Computed values

compound	symmetry	system	experimental value	functional	remark	magnetization M [μB per atom]
W3Fe5	P4/mmm, No. 123	pressure: 3 GPa	-	PBEsol	-	1.11
CuSeO3 (copper selenite)	P-1, No. 2	pressure: 8 GPa	CuSeO3 (Pnma) at ambient pressure: saturation moment per atom = 0.14 μB (powder, magnetometry)	r2SCAN+D4	not the ground state	0.20
CuSiO3 (copper metasilicate)	Pmma, No. 51	-0.5% equibiaxial strain in (001)	-	RS-DDH	not the ground state	0.20
CuBi2MnO6	C2/m, No. 12	-	-	HSE06	not the ground state	0.40